Simulation summary

Task: estimate the PBEsol+DMFT result for TiZr2S3Se3 (space group P3m1, trigonal).
Answer: calculated E_g 0.3 eV

Task: estimate the GGA-PBEsol result for In5AlP4Bi2 (space group P3m1, trigonal).
Answer: calculated E_g 0.0 eV

Q: What does TM give for ScPd2Zn3 (space group P6/mmm, hexagonal)?
A: The calculated E_g is 0.0 eV.

Q: What does HSE12 give for HfSn3S7Se (space group R3m)?
A: The calculated E_g is 1.8 eV.

Q: What does DD-r2SCANH give for LaH2I (space group P-3m1, trigonal) (+3.6% shear strain between [11-20] and [0001])?
A: The calculated E_g is 3.7 eV.

Q: What does HSE06+D3(BJ) give for Hf2SnS4TeSe (space group Cm, monoclinic)?
A: The calculated E_g is 0.4 eV.

Q: What does GGA-PBEsol give for Ca6SeTeS4 (space group C2, monoclinic)?
A: The calculated E_g is 1.8 eV.

Task: estimate the DFT-LDA result for Sr2SeTe (space group R-3m).
Answer: calculated E_g 1.5 eV

Task: estimate the HSE06 hybrid DFT result for cubic KTaO3 (started as Pm-3m).
Answer: calculated E_g 3.5 eV
Experiment gives it a band gap of 3.57 eV (cubic perovskite, electroreflectance).

Q: What does HSE06 hybrid DFT give for MgZn5S4Se2 (space group P3m1, trigonal) (-2% biaxial strain in the (0001) plane)?
A: The calculated E_g is 2.8 eV.

Q: What does DD-r2SCANH give for MgTiO3 perovskite (space group Pnma, orthorhombic)?
A: The calculated E_g is 4.4 eV.
As measured, MgTiO3 (geikielite, R-3) has a band gap of 3.7 eV.

Task: estimate the revTPSS result for Ta3C2P (space group P63/mmc, hexagonal).
Answer: calculated E_g 0.0 eV

Task: estimate the r2SCAN0 result for CaCoOS (space group Cmc21, orthorhombic).
Answer: calculated E_g 4.6 eV

Task: estimate the DFT-LDA result for ordered Mg0.4Cd0.6S (space group R-3m, rhombohedral) (-1% biaxial strain in the (10-10) plane).
Answer: calculated E_g 0.8 eV

Task: estimate the TASK result for Mg2Cd3S4Se (space group R3m, rhombohedral).
Answer: calculated E_g 2.7 eV

Q: What does PBEsol+SOC give for IrNi (space group Pm-3m, cubic)?
A: The calculated E_g is 0.0 eV.

Task: estimate the GW (G₀W₀@HSE06) result for orthorhombic CaGeO3 perovskite.
Answer: calculated E_g 5.0 eV

Task: estimate the rVV10 result for Sn3Se4TeS (space group Cm, monoclinic) (on the lattice of Pt3Se4TeS).
Answer: calculated E_g 0.0 eV

Q: What does HSE06 hybrid DFT give for Cs3Rb3Au2Br4 (space group C2/m, monoclinic)?
A: The calculated E_g is 3.8 eV.

Task: estimate the HSE06 hybrid DFT result for InAl2N3 (space group P3m1, trigonal).
Answer: calculated E_g 2.1 eV

Task: estimate the HSE06 hybrid DFT result for TaNb2Mo5 (space group I4/mmm, tetragonal) (-1.5% biaxial strain in the (001) plane).
Answer: calculated E_g 0.0 eV

Q: What does HSE06 hybrid DFT give for Ca2MgAsSb (space group Cmc21, orthorhombic) (at 2 GPa)?
A: The calculated E_g is 1.6 eV.

Q: What does GGA-PBEsol give for Mg4ZnS2Se3 (space group Imm2, orthorhombic)?
A: The calculated E_g is 2.4 eV.

Task: estimate the r2SCAN meta-GGA result for CdSnF6 (space group P312, trigonal).
Answer: calculated E_g 4.8 eV

Q: What does HSE06 hybrid DFT give for Pb3ZnSe3Te (space group R3m, rhombohedral) (on the lattice of Pb3CdSe3Te)?
A: The calculated E_g is 1.0 eV.

Q: What does HSE06 hybrid DFT give for RbAuClF2 (space group C2/m)?
A: The calculated E_g is 2.6 eV.

Task: estimate the revPBE0 result for ordered Ga0.4Al0.6N (space group R3m, rhombohedral).
Answer: calculated E_g 5.0 eV
In the lab, Ga0.4Al0.6N (alloy, wurtzite, P63mc) shows a band gap of 4.72 eV (film, 295 K, optical transmission).

Q: What does r2SCANh give for zinc-blende BP (space group F-43m, cubic) (-3.6% uniaxial strain along [001])?
A: The calculated E_g is 1.2 eV.
In experiments on unstrained BP (F-43m), the band gap is 2.0 eV (300 K).

Q: What does HISS give for ordered Mg0.6Zn0.4Se (space group I-4m2, tetragonal) (+2% uniaxial strain along [110])?
A: The calculated E_g is 3.4 eV.

Task: estimate the HSE06 hybrid DFT result for Cs2Ag2Cd2Te3Se (space group C2).
Answer: calculated E_g 1.7 eV

Q: What does rSCAN give for Pd3Zn (space group P-6m2, hexagonal) (on the lattice of Cu3Zn)?
A: The calculated E_g is 0.0 eV.

Q: What does GGA-PBEsol give for GaAl2BP4 (space group Pmm2, orthorhombic) (at 4.5 GPa)?
A: The calculated E_g is 0.7 eV.